Computed values

Q: What does HSE03 give for Sc4AsN3 (space group Cm)?
A: The theoretical lowest direct band-gap energy E_dir is 2.044 eV.

Task: estimate the HSE06@PBE result for Cs2GeF6 (space group Fm-3m).
Answer: theoretical lowest direct band-gap energy E_dir 8.300 eV

Task: estimate the r2SCAN result for SnGeSi2O8 (space group P1) (+1.5% uniaxial strain along [001]).
Answer: theoretical lowest direct band-gap energy E_dir 4.129 eV

Measurements on unstrained SrTiO3 (cubic perovskite, Pm-3m) find a smallest direct gap of 3.75 eV (Γ-Γ).
Q: What does PBE give for cubic SrTiO3 (space group Pm-3m) ((111) in-plane biaxial strain of -2%)?
A: The theoretical lowest direct band-gap energy E_dir is 2.133 eV.

In experiments on Ga2AlN3 (alloy, P63mc), the band gap is 4.09 eV (film, photoluminescence peak).
Q: What does TASK give for Ga2AlN3 (space group I-4m2) (+1.5% shear deformation between [100] and [001])?
A: The theoretical lowest direct band-gap energy E_dir is 3.679 eV.

Q: What does HSE06@PBE give for a two-dimensional crystal of GeS (-1.5% equibiaxial in-plane strain)?
A: The theoretical lowest direct band-gap energy E_dir is 2.479 eV.

In experiments on unstrained TiO2 (anatase, I41/amd), the smallest direct gap is 3.98 eV (experiment quoted from earlier work).
Task: estimate the HSE06 result for TiO2 (space group Pca21) (on the lattice of HfO2).
Answer: theoretical lowest direct band-gap energy E_dir 3.422 eV

Task: estimate the revPBE result for InGaSeTe (space group C2).
Answer: theoretical lowest direct band-gap energy E_dir 0.507 eV